Computed values

Compound	Space group	System	Method	Result	experiment
AuScTe₂	P-3m1	-	optB88-vdW	formation energy per atom -0.67 eV per atom	-
La₂ScAlO₆	P4/mmm	at 4.5 GPa	HSE06	theoretical smallest direct gap 4.382 eV	-
Zn₄Sn₂SiGeN₈	P1	-2% biaxial strain in the (001) plane	PBE	hole effective mass (harmonic mean over directions) 0.448 m0; E_strain 9.607 meV/atom; average in-plane stress (tensile positive) -6.071 GPa	-
rock salt BaSe	-	at 0.5 GPa	r2SCAN	mean atomic volume 36.4 Å³/atom	BaSe (Fm-3m) at ambient pressure: volume 35.94 Å³/atom (diffraction)
Hf₂Ag	I4/mmm	-	PBEsol	formation energy per atom -0.14 eV per atom	-
ScGaN₂	P-4m2	+4.5% uniaxial strain along [100]	PBEsol	hole effective mass (harmonic mean over directions) 1.367 m0; E_strain 13.42 meV/atom; uniaxial stress (tension positive) 7.130 GPa	-
PdCoO₂ delafossite	-	+2% biaxial strain in the (0001) plane	LDA	E_strain 9.317 meV/atom; average in-plane stress (tensile positive) 7.685 GPa	-
Ca₃Hf₃Cd₂C₂	P-4m2	-1.5% biaxial strain in the (001) plane	r2SCAN	lattice parameter a 4.603 Å; lattice constant c 9.831 Å; theoretical density 7.210 g/cm3; mean NN distance 2.498 Å; shortest C nearest-neighbour distance 2.181 Å; d_max from C to its first coordination shell 2.735 Å	-